DFT results

Within GGA-PBEsol, MgCoSn in P4/nmm is found to have a bulk modulus B0 of 76 GPa.
CSe2 in Cmce (pressure: 4 GPa) was studied in LDA, where its bulk modulus B0 equals 31 GPa.
LaSH in P-6m2 was studied in r²SCAN, where its bulk modulus B0 equals 83 GPa.
Within PET-OMat-S (machine-learned potential), Ge7Si4C3 in R3m is found to have a bulk modulus B0 of 89 GPa.
Within PET-OMat-S (machine-learned potential), ZrSe in P63/mmc is found to have a bulk modulus B0 of 122 GPa.
Within MACE-MPA-0 (machine-learned potential), IrCo6Pt in P-6m2 is found to have a bulk modulus B0 of 224 GPa.
Ag3TlTiS4 in P-43m was studied in PET-OMAD-S (machine-learned potential), where its bulk modulus B0 equals 42 GPa.
La4TaAs2Te in P2/m was studied in GGA-PBEsol, where its bulk modulus B0 equals 63 GPa.
Within MACE-MPA-0 (machine-learned potential), V2MoZrN4 in P-6m2 is found to have a bulk modulus B0 of 353 GPa.
Within vdW-DF2, TiWCo6 in Fm-3m is found to have a bulk modulus B0 of 212 GPa.
Sr4GeSeCl2 in P2/m was studied in GGA-PBEsol, where its bulk modulus B0 equals 27 GPa.
NbRh2Co in Ama2 was studied in r²SCAN, where its bulk modulus B0 equals 266 GPa.
InAl3N3Sb in Cm was studied in GGA-PBEsol (remark: doubtful: the cell may not be fully relaxed), where its bulk modulus B0 equals 72 GPa.
Sc3Cu4 in I4/mmm was studied in r²SCAN, where its bulk modulus B0 equals 95 GPa.
Within HSE06, Al2Te3 in I41md is found to have a bulk modulus B0 of 20 GPa.
Ti5Ga in Cmmm (cell parameters taken from Ti5Sn) was studied in GGA-PBEsol, where its bulk modulus B0 equals 91 GPa.
Se2F in C2/m was studied in vdW-DF3-opt1 (remark: doubtful: the smearing may have much effect on the result), where its bulk modulus B0 equals 28 GPa.
Within MACE-MPA-0 (machine-learned potential), Nb2MoRu in P4/mmm is found to have a bulk modulus B0 of 256 GPa.
Within EAM (force field), Ni6PtPd in Fm-3m is found to have a bulk modulus B0 of 195 GPa.
Within r²SCAN, Lu2AsTe in P63/mmc (cell parameters taken from Sc2AsTe) is found to have a bulk modulus B0 of 114 GPa.
Hf2Co2Cu in P4/mbm (cell parameters taken from Hf2Co2Au) was studied in r²SCAN, where its bulk modulus B0 equals 134 GPa.
Experimentally, NbC (Fm-3m) has a bulk modulus of 300 GPa (room-temperature experiment of Brown et al. 1966). NbC in P63/mmc was studied in MEAM (force field), where its bulk modulus B0 equals 335 GPa.
Within GGA-PBEsol, Sc2S2Te in Immm is found to have a bulk modulus B0 of 53 GPa.
Within r²SCAN, ZnPo in F-43m is found to have a bulk modulus B0 of 42 GPa.
Within PET-OMat-S (machine-learned potential), Ti6In2N in P4/mmm is found to have a bulk modulus B0 of 121 GPa.
Within GGA-PBEsol, Hf5C4As in Immm is found to have a bulk modulus B0 of 211 GPa.
In the lab, AlB2 (P6/mmm) shows a bulk modulus of 170 GPa. Within GGA-PBEsol, AlB2 in P6/mmm is found to have a bulk modulus B0 of 193 GPa.
Au3Cu2 in R-3m (cell parameters taken from Pd3Cu2) was studied in GGA-PBEsol, where its bulk modulus B0 equals 304 GPa.
Ta5Mo in Cmmm was studied in MACE-MPA-0 (machine-learned potential), where its bulk modulus B0 equals 229 GPa.
Pt5CdSi in P4/mmm was studied in GGA-PBEsol, where its bulk modulus B0 equals 223 GPa.
TaRuPd4 in F-43m (cell parameters taken from TaRuNi4) was studied in r²SCAN, where its bulk modulus B0 equals 679 GPa.
Within Stillinger-Weber (force field), ordered Cd0.25Zn0.75S in P-4m2 is found to have a bulk modulus B0 of 75 GPa.